Simulation summary

At the PET-OMat-S (machine-learned potential) level, MgZn₃Te₄ [P3m1] shows a ΔH_f of -0.57 eV per atom.

According to r2SCAN, AgBC4PN3 [R3m] has a direction-averaged optical dielectric constant of 2.732, an orientationally averaged refractive index in the long-wavelength limit of 1.653 and a birefringence (n_e − n_o) of 0.227.

According to r2SCAN, Ni3PtN [Pm-3m] has a ρ of 11.99 g/cm^3, an average distance from each atom to its closest neighbor of 2.038 Å, a unit cell dimension a of 3.764 Å and an average of the 2 shortest interatomic distances from the Ni site of 1.882 Å.

In the lab, Ni0.75Pd0.25 (alloy, Fm-3m) shows a saturation moment per atom of 0.59 μB. At the vdW-DF-cx level, Ni₃Pd [Fmmm] shows a net magnetic moment μ of 0.58 μB per atom.